Computed values

At the r²SCAN level, rhombohedral InSbSeTe₂ in R3m (remark: doubtful: it includes the strain energy of another functional's geometry) shows an energy of formation of -0.31 eV/atom.

According to PET-OMAD-S (machine-learned potential), monoclinic In₂Ga₂AlP₂As₃ in Cm has an energy of formation of -0.30 eV/atom.

At the HSE06@PBE level, CuPt-ordered InGaP₂ shows a computed band gap of 1.17 eV. Measurements on InGaP2 (R3m) find a band gap of 1.85 eV (CuPt-ordered, 298 K, ordered alloy, smallest gap observed).

According to DFT-LDA, beta′-AgZn (remark: doubtful) has a density of states within about 0.4 eV of the Fermi level of 0.230 states/eV per atom.

At the r2SCAN+SOC level, hexagonal Ag₃In (112̄0) in P6̄m2 (t_film = 6.1 Å) shows a computed band gap of 0.00 eV.

At the GGA-PBEsol level, cadmium replacing zinc in L12 NbZn₃ (1/24 substitution) shows a substitution energy of 0.67 eV.

According to GGA-PBE, beta-tin(IV) nitride (0001) (t_film = 5.2 Å) has a work function of 5.78 eV.

At the GGA-PBEsol level, boron replacing silicon in zinc blende SiGe in F4̄3m (1/16 substitution) shows a lattice constant a of 5.506 Å, a mean distance from the doped site to its 4 nearest neighbours of 2.122 Å and a change in volume per atom of -2.705 %.

At the PBE+D3(BJ) level, trigonal copper indium disulfide (112̄0) in P3m1 (t_film = 5.9 Å) (remark: doubtful: it includes the strain energy of another functional's geometry) shows a surface energy of 0.55 J/m2.

At the RPBE level, indium replacing cadmium in rhombohedral Pb₃CdTe₄ in R3̄m (1/4 substitution) (remark: doubtful: it includes the strain energy of another functional's geometry) shows a substitution energy of 0.22 eV.

At the PBE+rVV10L level, a sheet of SnCuO2 in Cm (1 layer) (remark: doubtful: it includes the strain energy of another functional's geometry) shows an energy of formation of -0.80 eV/atom.

At the DFT-LDA level, a sheet of SnGeSSe3 in Pm (1 layer) (remark: doubtful) shows an electron affinity of 5.77 eV.

At the DFT-LDA level, a neutral oxygen vacancy defect (site 2 of 6) in trigonal MgCd₂Zn₃O₆ in P3m1 (36-atom simulation cell, with respect to the elemental phases) (remark: doubtful: it includes the strain energy of another functional's geometry) shows a defect formation energy of 3.99 eV.

At the r²SCAN level, Y3ThN4 in Pm-3m shows a density of states within about 0.4 eV of the Fermi level of 0.175 states/eV per atom, a highest zone-centre vibration of the computed cell of 412.6 cm⁻¹ and an energy of mixing from ThN and YN in the Fm-3m structure of 3.793 meV/atom.

According to GGA-PBEsol, the (100) surface of Hf3Ge2 in P4/mbm (7.1 Å film) has a work function of 3.94 eV.

At the optB88-vdW level, a (100)-oriented film of indium monobismuthide (~7 Å thick) shows a work function of 4.24 eV.

According to GGA-PBEsol, monoclinic Nb₆C₅ has a volume of 11.9 Å³/atom. In the lab, it shows a volume of 12.00 Å³/atom (diffraction).

According to GGA-PBEsol, monoclinic Cd₂Mg₂S₃Te in Pm has a volume of 25.9 Å³/atom.

According to MACE-MPA-0+D3(BJ) (machine-learned potential), rhombohedral In₄Se₃S in R3m has a shear modulus (Hill average) of 16.58 GPa, a Young's modulus (Hill average) of 41.89 GPa, an elastic constant C11 of 70.51 GPa, an elastic constant C12 of 26.39 GPa, an elastic constant C13 of 10.79 GPa and an elastic constant C33 of 42.55 GPa.

At the DFT-LDA level, orthorhombic In₃Ga₂P₄As (010) in Imm2 (t_film = 8.1 Å) shows an ionization energy of 5.08 eV.

At the GGA-PBE level, monoclinic molybdenum diarsenide (100) in C2/m (t_film = 7.9 Å) shows a density of states within about 0.2 eV of the Fermi level of 0.642 states/eV per atom.

According to DFT-LDA, lanthanum replacing thorium in α-thorium disilicide (x_La = 25%) has a density of states within about 0.4 eV of the Fermi level of 0.658 states/eV per atom.

According to GGA-PBE, monoclinic Si₃GeC₂ (010) in Cc (t_film = 5.0 Å) has a computed band gap of 0.00 eV.

According to GGA-PBEsol, germanium replacing nitrogen (site 1 of 2) in beta-trisilicon tetranitride in P6₃/m (1/16 substitution) (remark: doubtful) has a net spin moment of the cell of 0.500 μB and a largest spin moment on one atom of 0.085 μB.

At the r²SCAN level, Pd3PtS4 in Fmmm shows a shear modulus (Hill average) of 24.60 GPa, a Young's modulus (Hill average) of 69.02 GPa, an energy of mixing from PtS and PdS in the P42/mmc structure of -1.177 meV/atom, a Poisson's ratio (Hill average) of 0.403, a longitudinal speed of sound in a polycrystal of 4.614 km/s and a transverse speed of sound in a polycrystal of 1.862 km/s.

According to WC, SrLuCuS3 in Cmcm has a computed widest gap near the Fermi level of 1.122 eV and a computed gap between filled and empty levels of 1.122 eV.

At the rev-vdW-DF2 level, monoclinic I₃ClF₁₂ in Cm shows an energy of mixing from IF3 and ClF3 in the Cmc21 structure of 7.705 meV/atom and a hole mass (harmonic mean over directions) of 1.632 m_e.

At the r²SCAN level, the (11-20) surface of Sn3CGe2 in P3m1 (4.1 Å film) shows an ionization energy of 4.70 eV.

At the GGA-PBEsol level, a neutral silicon vacancy defect in tetragonal silicon dioxide in I4₁/amd (Si-rich case, periodic cell with 30 atoms) shows a defect formation energy of 14.18 eV.

At the GGA-PBE level, beta-Zn2V2O7 in C2/m (remark: doubtful: it relaxed to a cell whose proportions differ from the given one's by over 8%) shows an energy of formation of -1.97 eV/atom.

According to EAM (force field), Ti4Fe3Co in Im-3m has a volume of 14.1 Å³/atom.

According to GGA-PBE, neutral antisite cadmium on the tellurium sublattice (site 3 of 3) in monoclinic Cd₅Se₂Te₃ in Cm (30-atom simulation cell, with respect to the elemental phases) has a defect formation energy of 2.72 eV.